With DFT-r2SCAN, we obtain for a Pb atom occupying a Ti lattice site in cubic titanium hydride (1 of 8 replaced) a density of states within about 0.4 eV of the Fermi energy of 0.449 states/eV per atom.
Calculations on Ba2Sr2HfZr3O12 [P4mm] with optB86b-vdW (remark: doubtful: it includes the strain energy of another functional's geometry) yield a mixing energy relative to BaSrHf2O6 and BaSrZr2O6 in the P4/mmm structure of 0.106 meV atom⁻¹.
Calculations on ordered In0.25Ga0.5Al0.25P0.75Sb0.25 [Pm, #6] with MACE-MPA-0+D3(BJ) (machine-learned potential) yield a bulk modulus B0 of 72 GPa.
With DFT-PBEsol, we obtain for the CoAuAs2S2 (100) surface [P2_1, #4] (film 17.6 angstroms in thickness) a work function of 4.7 eV.
Calculations on a sheet of Cu2SO4 [Fddd] (3 layers) with r²SCAN+D3(BJ) yield a theoretical minimum direct band gap of 1.900 eV.
With DFT (LDA), we obtain for the RhCo (10-10) surface [R-3m, #166] (film 3.8 angstroms in thickness) a magnetic moment of 1.2 Bohr magnetons per atom.
With PBE+D3(BJ), we obtain for ordered HfSTe0.5Se0.5 [P-1, #2] (remark: doubtful: it relaxed to a cell whose proportions differ from the given one's by over 8%) a mixing energy relative to HfSSe and HfSTe in the C2/m structure of 5.458 meV atom⁻¹.
With DFT-r2SCAN, we obtain for a neutral Nb-on-Ta antisite (site 1 of 2) in VTa2NbO8 [Cmm2, #35] (24-site supercell) a density of states within about 0.4 eV of the Fermi energy of 0.324 states/eV per atom, a spin polarisation of the electronic states near the Fermi level of 41.12 %, a total spin magnetic moment of the cell of 6.645 μ_B and a largest on-site spin moment of 2.233 μ_B.
With SevenNet-0+D3(BJ) (machine-learned potential), we obtain for a neutral Al-on-P antisite (site 4 of 6) in ordered Ga0.5Al0.5P [Pm, #6] (vs. pure elements, 24 atoms/cell) an energy of formation of 2.7 eV.
Calculations on PdPtGeSi [Pm, #6] with DFT-PBEsol yield a density of states within about 0.4 eV of the Fermi energy of 0.286 states/eV per atom.
Calculations on a sheet of Janus SnSSe [P3m1] (3 layers) with HSE06@PBE (remark: doubtful) yield an EA of 4.8 eV.
Calculations on the ordered Mg0.2Zn0.8S0.8Se0.2 (11-20) surface [R3m, #160] (film 7.8 angstroms in thickness) with PBEsol+D3 (remark: doubtful: it includes the strain energy of another functional's geometry) yield a surface energy per unit area of 0.7 J/m^2.
With SevenNet-0 (machine-learned potential), we obtain for the ordered W0.5Mo0.5Si2 (110) surface [Imma, #74] (film 3.9 angstroms in thickness) a surface energy per unit area of 1.9 J/m^2.
With SevenNet-l3i5 (machine-learned potential), we obtain for Li2CdCl4 [Fd-3m, #227] a bulk modulus B0 of 29 GPa.
With DFT-PBEsol, we obtain for the NiCuAl3 (11-20) surface [P3m1, #156] (film 6.1 angstroms in thickness) a mean distance to the closest neighbouring atom of 2.415 angstrom, a film thickness measured between the outermost atomic centers of 4.206 angstrom and a smallest interatomic separation of 2.351 angstrom.
With GFN1-xTB (tight binding), we obtain for a neutral Si vacancy (next to 3 C) in CSi3 [P3m1] (36-atom cell) a density of states within about 0.4 eV of the Fermi energy of 0.256 states/eV per atom.
With DFT-PBE, we obtain for the (11-20) surface of GaAlPSb [R3m] (6.2 Å film) a theoretical minimum direct band gap of 0.201 eV.
With DFT-PBE, we obtain for InBP2 [P3m1] a heat of formation of 0.1 eV atom⁻¹.
Calculations on scandium oxide (Sc2O3) [R-3c, #167] with DFT-r2SCAN yield a bulk modulus B0 of 190 GPa. In the lab, Sc2O3 (Ia-3) shows a bulk modulus of 189 GPa (powder, equation of state).
With SevenNet-l3i5 (machine-learned potential), we obtain for the (110) surface of beta-Y2Si2O7 [C2/m] (16.1 Å film) a surface energy per unit area of 0.9 J/m^2.
Calculations on an Al atom occupying a Sn lattice site in kesterite CZTSe [I-4, #82] (1 of 4 replaced) with MACE-MPA-0+D3(BJ) (machine-learned potential) yield a substitutional energy of -1.1 eV.
With r²SCAN+SOC, we obtain for a neutral Zn-on-Hg antisite in ordered Hg0.5Zn0.5Te [P6_3mc, #186] (vs. pure elements, 32 atoms/cell) (remark: doubtful: it includes the strain energy of another functional's geometry) an energy of formation of -0.7 eV.
Calculations on a Si atom occupying a B lattice site in RbMgBO3 [P6_3/mmc, #194] (1 of 6 replaced) with TPSS (remark: doubtful: it includes the strain energy of another functional's geometry) yield a substitutional energy of 1.3 eV.
Calculations on an atomically thin sheet of ordered Hf0.25Zr0.75S0.5SeTe0.5 with PET-OMAD-S (machine-learned potential) yield an enthalpy of mixing from the two-dimensional end members Hf2SSe2Te and Zr2SSe2Te of the same structure type of 0.329 meV atom⁻¹.
Calculations on an O atom occupying a N lattice site (next to 2 In, 1 Sc and 3 Y) in Y2Sc2InN5 [C2/m, #12] (1 of 15 replaced) with optB88-vdW yield a theoretical max. energy gap near EF of 0.877 eV and a theoretical highest occupied to lowest unoccupied eigenvalue gap of 0.000 eV.
Calculations on a sheet of Zn3CdCl8 [R-3m] (2 layers) with LDA (VWN) yield a theoretical bandgap energy of 3.9 eV.
Calculations on a Mo atom occupying a vanadium lattice site in NbVO5 [Pnma, #62] (1 of 4 replaced) with DFT-PBEsol yield a unit-cell edge length a of 12.00 angstrom, a lattice parameter b of 5.576 angstrom, a lattice constant c of 7.017 angstrom, an average of the 4 shortest interatomic distances from the doping site of 1.761 angstrom and a ΔV/V (per-atom volumes) of 1.834 %.
With DFT (LDA), we obtain for a (100) slab of TiCu (film thickness ~8 Å) a density of states within about 0.2 eV of the Fermi energy of 1.026 states/eV per atom.
With DFT-PBEsol, we obtain for In4NPAs2 [P1, #1] a cell volume per atom of 24 Å³ per atom.
Calculations on an atomically thin sheet of tetradymite-type Sb2SeTe2 (2 layers thick) with r²SCAN+D4 yield an EA of 4.3 eV.
Calculations on ilmenite cadmium metastannate with DFT-PBE yield a unit-cell edge length a of 5.556 angstrom, a lattice constant c of 15.28 angstrom, a mass per unit volume of 6.810 g/cm^3, a mean distance to the closest neighbouring atom of 2.119 angstrom and an average distance from Cd to its 6 nearest neighbors of 2.385 angstrom. Experiment gives it a = 5.453, c = 14.96 Å. Experiment gives CdSnO3 (perovskite type, Pnma) a density of 7.615 g/cm³ (X-ray cell volume).
Calculations on BaZnAsF [P4/nmm] with DFT-PBEsol yield a heat of formation of -1.9 eV atom⁻¹.